First-principles data

MgHfTiO5(100) (space group C2/m), 10.0 Å thick film | HSEsol | calculated E_g 4.17 eV
In2Ga3AlAs6 (space group Cm) | HSE | calculated E_g 1.03 eV
HfGeTe4 (space group Cmc21) | PBE0@PBE | calculated E_g 1.51 eV; vs observed: optical gap 0.6 eV (assuming an indirect gap, at room temperature, from a Tauc plot of absorption)
BeGeAs2(11-20) (space group R3m), 7.6 Å thick film | PBE+D3(BJ) | calculated E_g 0.24 eV
MnBiSbTe4 (space group R3m) | DFT-LDA (remark: doubtful: the gap is so narrow that the bands may be crossed or inverted) | calculated E_g 0.14 eV
Li4OI2 (space group I4/mmm) | HSE06@PBE | calculated E_g 5.33 eV
PVC2, sheet | HSEsol | calculated E_g 0.67 eV
InAlS3 (space group R32) | DFT-LDA | calculated E_g 1.44 eV
Ga2S2Se(010) (space group Cc), 9.8 Å thick film | HSE06@PBE | calculated E_g 2.52 eV
HfZrTi2Si4Ge4 (space group P2) | GGA-PBE | calculated E_g 0.00 eV
BaCl2, (001) film, about 9 Å thick, with iodine in place of the outermost chlorine | HSE | calculated E_g 5.46 eV
ordered GaP0.5As0.5(100) (space group P-4m2), 9.8 Å thick film | HSE06@PBE | calculated E_g 1.40 eV; vs observed: bulk GaP0.5As0.5 (alloy, F-43m): band gap 2.0 eV (300 K)
CSi3 (space group P3m1) | GGA-PBE | calculated E_g 0.00 eV
RuAl2N3 (space group Pmmn), (010) surface, 6.2 Å film | DFT-LDA | calculated E_g 0.00 eV
Sb2Te3 (space group Pnma) | HSE06@PBE | calculated E_g 0.68 eV; vs observed: Sb2Te3 (tetradymite, R-3m): band gap 0.3 eV (298 K)
ZrNI (space group R-3m), sheet, 2-layer stack | optB88-vdW | calculated E_g 0.74 eV
brucite H2MgO2 (space group P-3m1) | HSE | calculated E_g 6.39 eV
MgHgSeTe (space group R3m) | GGA-PBEsol | calculated E_g 0.00 eV
Mo3TlSe3(0001) (space group P6_3/m), 11.2 Å thick film | GGA-PBEsol | calculated E_g 0.00 eV; vs observed: bulk Mo3TlSe3 (P63/m): band gap 0 eV (a metal, no gap)
CaBe2Ge2 (space group P4/nmm) | r²SCAN+D3(BJ) | calculated E_g 0.00 eV
TiAl(110) (space group Pmmm), 7.1 Å thick film | DFT-LDA | calculated E_g 0.00 eV; vs observed: bulk TiAl (phase not stated): band gap 0 eV (metallic, no gap)
wurtzite SiGe (space group P63mc), (11-20) surface, 9.9 Å film, hydrogen-capped | HSE06@PBE | calculated E_g 1.93 eV; vs observed: Si0.5Ge0.5 (alloy, amorphous): optical gap 1.43 eV (film, hydrogenated a-Si,Ge:H, about 50 at.% Ge, magnetron sputtered, Tauc plot)
Be2Zn4Te2SSe3 (space group Cm) | PBE+D3 | calculated E_g 1.07 eV
CdZn3SeS2Te (space group Pmm2) | HSE06@PBE | calculated E_g 1.65 eV